| Formula | Symmetry | Case | experiment | Theory | Remark | Result |
|---|---|---|---|---|---|---|
| In3GaN4 | C2/m | +0.8% biaxial strain in the (001) plane | - | GGA-PBEsol | - | unit-cell parameter a 10.26 Å; b-axis length 4.619 Å; unit-cell parameter c 9.036 Å; theoretical density 8.166 g/cm3; mean nearest-neighbour distance 2.191 Å; shortest Ga nearest-neighbour distance 2.101 Å |
| InGaAlN3 | Cc | +1.2% biaxial strain in the (100) plane | - | GGA-PBEsol | - | unit-cell parameter a 9.743 Å; b-axis length 5.726 Å; unit-cell parameter c 5.336 Å; theoretical density 5.658 g/cm3; mean nearest-neighbour distance 1.951 Å; shortest N nearest-neighbour distance 1.896 Å |
| Zr2VCN2 | P-3m1 | - | - | GGA-PBE | doubtful | unit-cell parameter a 3.197 Å; unit-cell parameter c 7.654 Å; theoretical density 6.702 g/cm3; mean nearest-neighbour distance 2.222 Å |
| SrAl6HfO12 | C2 | +0.75% biaxial strain in the (001) plane | - | GGA-PBE | - | unit-cell parameter a 10.44 Å; b-axis length 9.201 Å; unit-cell parameter c 5.896 Å; theoretical density 3.994 g/cm3; mean nearest-neighbour distance 1.813 Å; shortest O nearest-neighbour distance 1.705 Å |
| TiGeSi2O8 | Immm | -1% biaxial strain in the (100) plane | - | r²SCAN | - | unit-cell parameter a 5.630 Å; b-axis length 6.060 Å; unit-cell parameter c 6.136 Å; theoretical density 4.833 g/cm3; mean nearest-neighbour distance 1.803 Å; shortest O nearest-neighbour distance 1.769 Å |
| demicheleite-(Br) (BiSBr) | Pnma | +2.4% uniaxial strain along [001] | BiSBr (Pnma): a = 8.155, b = 4.064, c = 9.86 Å (powder X-ray diffraction, on the paper's own axes); unstrained BiSBr (Pnma): density = 6.83 g/cm³ (298 K, X-ray) | PBE+D3(BJ) | - | unit-cell parameter a 8.092 Å; b-axis length 4.031 Å; unit-cell parameter c 9.951 Å; theoretical density 6.568 g/cm3; mean nearest-neighbour distance 2.772 Å; shortest Br nearest-neighbour distance 3.052 Å |
| Ni3Sn4 | C2/m | -1.5% uniaxial strain along [001] | Ni3Sn4 (C2/m): a = 12.214, b = 4.06, c = 5.219 Å (diffraction, on the paper's own axes); unstrained Ni3Sn4 (C2/m): density = 8.65 g/cm³ (298 K) | GGA-PBEsol | - | unit-cell parameter a 12.16 Å; b-axis length 4.056 Å; unit-cell parameter c 5.110 Å; theoretical density 8.883 g/cm3; mean nearest-neighbour distance 2.559 Å; shortest Ni nearest-neighbour distance 2.512 Å |
| HfTaNb2C4 | P-6m2 | -1.5% uniaxial strain along [0001] | - | GGA-PBE | - | unit-cell parameter a 3.753 Å; unit-cell parameter c 8.821 Å; theoretical density 9.157 g/cm3; mean nearest-neighbour distance 2.167 Å; shortest Ta nearest-neighbour distance 2.167 Å; longest center-to-vertex distance in the Ta coordination polyhedron 2.180 Å |
| Lu2CoGa3 | P63/mmc | - | a = 8.659, c = 6.823 Å (diffraction) | GGA-PBE | - | unit-cell parameter a 8.651 Å; unit-cell parameter c 6.827 Å |
| SbB2As3 | P-6m2 | -1% biaxial strain in the (0001) plane | - | PBE+D3(BJ) | - | unit-cell parameter a 3.407 Å; theoretical density 5.015 g/cm3 |
| InGaP2 | Pmn21 | - | - | GGA-PBEsol | - | unit-cell parameter a 3.989 Å; b-axis length 8.020 Å; unit-cell parameter c 5.650 Å; theoretical density 4.529 g/cm3; mean nearest-neighbour distance 2.396 Å; shortest In nearest-neighbour distance 2.516 Å |
| MgTiO3 | I4/mcm | at 4 GPa | MgTiO3 (geikielite, R-3) at ambient pressure: density = 4.05 g/cm³ (natural mineral, specific gravity) | GGA-PBE | - | unit-cell parameter a 5.267 Å; unit-cell parameter c 7.509 Å; theoretical density 3.831 g/cm3; mean nearest-neighbour distance 1.986 Å; shortest O nearest-neighbour distance 1.877 Å; longest center-to-vertex distance in the O coordination polyhedron 1.963 Å |
| Cs3InI3Br3 | R3m | at 1 GPa | - | GGA-PBEsol | - | unit-cell parameter a 8.744 Å; unit-cell parameter c 20.00 Å; theoretical density 4.266 g/cm3; mean nearest-neighbour distance 3.020 Å; mean distance between the indium site and the 6 closest atoms 2.755 Å |
| WMoSe4 | - | nanosheet | - | GGA-PBEsol | - | unit-cell parameter a 3.271 Å; b-axis length 5.667 Å; mean nearest-neighbour distance 2.520 Å; thickness d from the bottommost to the topmost atom 3.339 Å |
| Li4CTe6O | P-62m | - | - | GGA-PBE | - | unit-cell parameter a 6.422 Å; unit-cell parameter c 7.940 Å; theoretical density 4.809 g/cm3; mean nearest-neighbour distance 2.388 Å |
| Zr3Cu4Ge2 | P-62m | - | - | GGA-PBEsol | - | unit-cell parameter a 6.367 Å; unit-cell parameter c 3.977 Å; theoretical density 8.006 g/cm3; mean nearest-neighbour distance 2.523 Å; shortest Ge nearest-neighbour distance 2.477 Å; longest center-to-vertex distance in the Ge coordination polyhedron 2.769 Å |